monoclinic Mo2S3Se [#6] / rev-vdW-DF2 / V/N: 19.1 Å³ per atom
cubic Rh4TiHf3P4 [#215] / EV93 / m_h* (harmonic average over directions): 0.368 m_e
trigonal Ga6P2AsSb3 [#156], +3.6% uniaxial strain along [0001], other dimensions held / GAM / lowest ω_opt(Γ) (< 0 if imaginary): 32.86 1/cm
L12 AgPt3 [#221] / HISS (remark: without LO-TO splitting) / highest Γ-point phonon frequency: 209 1/cm
tetragonal Pb2BeMgAs4 [#82] / HSE06 / effective mass of electrons: 0.04 m_e
orthorhombic WTaGe2Si2 [#65] / PBEsol / longitudinal sound speed in the polycrystalline material: 6.167 km s⁻¹ / polycrystalline transverse sound velocity: 3.865 km s⁻¹ / Debye temperature Θ_D from the average sound velocity: 518.4 K
Pb2CdI6 [P-31m], -2.25% biaxial strain in the (0001) plane, other dimensions held / LDA / lowest ω_opt(Γ) (< 0 if imaginary): 22.42 1/cm
hexagonal Al3PtNb2 [#194] / vdW-DF-cx / formation energy from the elements: -0.65 eV per atom
B19 PtTi, +4.5% uniaxial strain along [001] / r2SCAN / lowest ω_opt(Γ) (< 0 if imaginary): 63.34 1/cm
CaHgF4 [P4/mmm] / r2SCAN (remark: doubtful) / m_h* (harmonic average over directions): 4.846 m_e
cubic BiSnCu4 [#216] / r²SCAN-L / V/N: 16.6 Å³ per atom
MnP-type VS, +0.5% biaxial strain in the (001) plane / PBEsol / cell length a: 5.799 Å / b lattice parameter: 3.166 Å / unit-cell parameter c: 5.691 Å / crystal density: 5.277 g/cm³ / average distance from each atom to its closest neighbor: 2.306 Å / shortest center-to-vertex distance in the S coordination polyhedron: 2.306 Å [observed: VS (Pnma): a = 5.854, b = 3.31, c = 5.825 Å (diffraction, on the paper's own axes); unstrained VS (hexagonal, P63/mmc): density 4.89 g/cm³ (theoretical density)]
Cs2SrMg2S4 [C2/m] / HSE06 / computed band gap: 3.74 eV
cubic Ca3SiO5 [#215] / PBEsol / computed band gap: 3.38 eV
LaCu3Al2 [P6/mmm] / r2SCAN / V/N: 16.8 Å³ per atom
orthorhombic TaKO3 [#65] / B3LYP / computed band gap: 4.04 eV [observed: TaKO3 (Pm-3m): band gap 3.6 eV (n-type)]
tetragonal Ti4C [#141] / SOGGA / formation energy from the elements: -0.29 eV per atom
monoclinic AlFe2La2SiC [#8] / r2SCAN / mean separation ⟨d⟩ between aluminum and its 3 closest neighbors: 2.377 Å / mean separation ⟨d⟩ between silicon and its 3 closest neighbors: 2.296 Å
rhombohedral BiLi2RbBr6 [#148] / PBEsol / static dielectric constant κ: 8.9
tetragonal ReNa3O4 [#121] / MACE-MPA-0 (machine-learned potential) / bulk modulus K: 42 GPa
tetragonal Zn2AuBaSi [#107] / LDA / formation energy from the elements: -0.41 eV per atom
cubic double perovskite TaScBa2O6 / WC / computed minimum direct band gap: 3.060 eV [observed: band gap 4.66 eV (powder, diffuse reflectance)]
La2Hf2O5Se2 [I4/mmm] / r²SCAN+D3(BJ) / V/N: 18.4 Å³ per atom
orthorhombic InSc2Ag [#47] / MS-B86bl / density of states N(E) averaged over approximately E_F ± 0.2 eV: 0.683 states/eV per atom / mean carrier speed at the Fermi energy: 3.388 10⁵ m/s